Calculated properties

tetragonal Mo$_{3}$Re$_{5}$ (space group P4/mmm, #123)
functional: PBEsol+SOC
DOS near E$_{F}$ (about ±0.2 eV): 0.900 states/eV per atom

trigonal RuCu$_{3}$Al$_{6}$ (space group P3m1, #156), sheared by +2.4% between the [1$\bar{1}$00] and [0001] axes
functional: r²SCAN
DOS near E$_{F}$ (about ±0.2 eV): 0.195 states/eV per atom
strain energy: 2.106 meV/atom
τ: 1.881 GPa

TiC (space group P63/mmc), at 4 GPa
functional: r²SCAN
DOS near E$_{F}$ (about ±0.2 eV): 0.235 states/eV per atom
mean Fermi speed: 4.464 10⁵ m/s

rhombohedral PtSe (space group R$\bar{3}$m, #166)
functional: SCAN
DOS near E$_{F}$ (about ±0.2 eV): 0.496 states/eV per atom
mean Fermi speed: 6.798 10⁵ m/s

orthorhombic Mo$_{2}$Co$_{2}$Al (space group Immm, #71), in the Ti$_{2}$Co$_{2}$Al lattice
functional: vdW-DF3-opt1
DOS near E$_{F}$ (about ±0.2 eV): 1.024 states/eV per atom

tetragonal Y$_{2}$CoNi$_{4}$Si$_{3}$ (space group P$\bar{4}$m2, #115), at 4 gigapascals
functional: LDA
DOS near E$_{F}$ (about ±0.2 eV): 0.861 states/eV per atom
spin polarisation near the Fermi level: -20.26 %
highest spin magnetic moment among all atomic sites: 1.216 Bohr magnetons

L21 TiFe$_{2}$Ga
functional: r²SCAN
remark: doubtful: the cells may differ in a second way, such as a distortion that only some of them made, so their differences needn't come from the stated change
DOS near E$_{F}$ (about ±0.2 eV): 1.156 states/eV per atom

Ti7Te (space group Fm-3m), at 12 GPa
functional: PBEsol+SOC
DOS near E$_{F}$ (about ±0.2 eV): 1.257 states/eV per atom

LuGaSn2 (space group P4/nmm)
functional: WC
DOS near E$_{F}$ (about ±0.2 eV): 0.419 states/eV per atom

Cu3AsS4 (space group P-43m), +2% biaxial strain in the (111) plane
functional: GGA-PBEsol
DOS near E$_{F}$ (about ±0.2 eV): 0.362 states/eV per atom
strain energy: 5.988 meV/atom
average in-plane stress (tensile positive): 2.681 GPa

orthorhombic NbGeO$_{4}$ (space group Cmmm, #65)
functional: v2-sregTM
DOS near E$_{F}$ (about ±0.2 eV): 0.251 states/eV per atom

Sc6FeSe2 (space group P-62m)
functional: r²SCAN
DOS near E$_{F}$ (about ±0.2 eV): 1.012 states/eV per atom

Cr2PdS6 (space group P-31m), at 2 GPa
functional: vdW-DF2
DOS near E$_{F}$ (about ±0.2 eV): 0.466 states/eV per atom
spin polarisation near the Fermi level: 66.61 %
highest spin magnetic moment among all atomic sites: 2.277 Bohr magnetons

trigonal La$_{3}$In$_{2}$Ga (space group P$\bar{3}$m1, #164), biaxially strained by +0.8% in the (11$\bar{2}$0) plane
functional: LDA
DOS near E$_{F}$ (about ±0.2 eV): 0.593 states/eV per atom

tetragonal TaMoCo$_{4}$Al$_{2}$ (space group P4/mmm, #123), +1.5% (001) biaxial strain, out-of-plane dimension fixed
functional: GGA-PBEsol
DOS near E$_{F}$ (about ±0.2 eV): 0.763 states/eV per atom
spin polarisation near the Fermi level: -15.96 %
highest spin magnetic moment among all atomic sites: 1.041 Bohr magnetons
average in-plane stress (tensile positive): 6.691 GPa

SnTe2 (space group P63mc), +3% uniaxial strain along [0001], other dimensions held
functional: rev-vdW-DF2
DOS near E$_{F}$ (about ±0.2 eV): 0.593 states/eV per atom
strain energy: 4.716 meV/atom
uniaxial stress (tension positive): 1.481 GPa

trigonal Ce$_{2}$O$_{2}$S (space group P$\bar{3}$m1, #164)
functional: GGA-PBEsol
remark: doubtful
DOS near E$_{F}$ (about ±0.2 eV): 2.468 states/eV per atom

monoclinic Pb$_{2}$Ge$_{3}$C (space group Cm, #8)
functional: r²SCAN
DOS near E$_{F}$ (about ±0.2 eV): 0.124 states/eV per atom

TaMoS$_{2}$Se$_{2}$, nanosheet, +2% uniaxial strain along the shortest lattice vector
functional: HSE
DOS near E$_{F}$ (about ±0.2 eV): 0.242 states/eV per atom
strain energy: 3.797 meV/atom
2D uniaxial stress σ (positive in tension): 2.212 N/m

Zr2TaTe6 (space group C2/m), +4.5% shear strain between [100] and [010]
functional: r²SCAN+D3(BJ)
DOS near E$_{F}$ (about ±0.2 eV): 0.432 states/eV per atom
strain energy: 4.436 meV/atom
τ: 1.060 GPa

orthorhombic V$_{2}$NiAl$_{2}$B$_{2}$ (space group Cmmm, #65), biaxially strained by -2% in the (001) plane
functional: r²SCAN
DOS near E$_{F}$ (about ±0.2 eV): 0.561 states/eV per atom
strain energy: 10.75 meV/atom
average in-plane stress (tensile positive): -8.222 GPa

Ca5Al4Sn (space group P4/mmm)
functional: HSE
DOS near E$_{F}$ (about ±0.2 eV): 0.358 states/eV per atom

tetragonal SrMoFeP$_{2}$ (space group I$\bar{4}$m2, #119)
functional: GGA-PBEsol
DOS near E$_{F}$ (about ±0.2 eV): 0.689 states/eV per atom
spin polarisation near the Fermi level: -33.65 %
G$_{Hill}$: 35.94 GPa
E$_{Hill}$: 94.91 GPa
C11: 149.2 GPa
C12: 93.15 GPa

NiFe (space group P42/mmc), started as Pmmm
functional: HSE
DOS near E$_{F}$ (about ±0.2 eV): 0.301 states/eV per atom
spin polarisation near the Fermi level: -46.43 %
highest spin magnetic moment among all atomic sites: 3.299 Bohr magnetons
experiment: NiFe (alloy, Fm-3m): ordered moment 2.6 μB (for Fe, neutron diffuse scattering)

trigonal Ag$_{7}$Ga$_{2}$ (space group P$\bar{3}$m1, #164)
functional: PBEsol+D3(BJ)
DOS near E$_{F}$ (about ±0.2 eV): 0.265 states/eV per atom

rhombohedral In$_{4}$BN$_{4}$As (space group R3m, #160), at 1 gigapascals
functional: r²SCAN
DOS near E$_{F}$ (about ±0.2 eV): 0.175 states/eV per atom

monoclinic Au$_{6}$CuAl$_{2}$ (space group C2/m, #12), biaxially strained by +3.6% in the (001) plane
functional: optB88-vdW
DOS near E$_{F}$ (about ±0.2 eV): 0.305 states/eV per atom

monoclinic InYSe$_{2}$ (space group C2/c, #15)
functional: SG4
DOS near E$_{F}$ (about ±0.2 eV): 0.347 states/eV per atom

ScV2 (space group P6/mmm), +2% biaxial strain in the (0001) plane
functional: LDA
DOS near E$_{F}$ (about ±0.2 eV): 1.137 states/eV per atom
mean Fermi speed: 2.597 10⁵ m/s
average in-plane stress (tensile positive): 4.718 GPa

monoclinic Ga$_{3}$AlN$_{2}$As$_{2}$ (space group Pm, #6)
functional: vdW-DF-cx
DOS near E$_{F}$ (about ±0.2 eV): 0.031 states/eV per atom

tetragonal La$_{2}$Ir$_{4}$GaGe$_{3}$ (space group P$\bar{4}$m2, #115)
functional: r²SCAN
DOS near E$_{F}$ (about ±0.2 eV): 0.587 states/eV per atom

cubic HfPdNiAl (space group F$\bar{4}$3m, #216), in the HfPdAuAl lattice
functional: MS-PBEl
DOS near E$_{F}$ (about ±0.2 eV): 0.675 states/eV per atom
mean Fermi speed: 4.357 10⁵ m/s
highest spin magnetic moment among all atomic sites: 0.000 Bohr magnetons